Simulation summary

When NaCl-type silver fluoride is calculated with DFT-HSE06, the net spin moment is 0.00 μB per atom.
When Heusler Co₂NbAl is calculated with r2SCAN+rVV10, the net spin moment is 0.50 μB per atom. When it is measured, the saturation moment per atom is 0.3375 μB.
When cubic cerium monoxide (Fm-3m) is calculated with DFT-r2SCAN (remark: the magnetic order is undecided), the net spin moment is 0.00 μB per atom.
When Y5Sb3 (P63/mcm) is calculated with DFT-r2SCAN (remark: the magnetic order is undecided), the net spin moment is 0.16 μB per atom.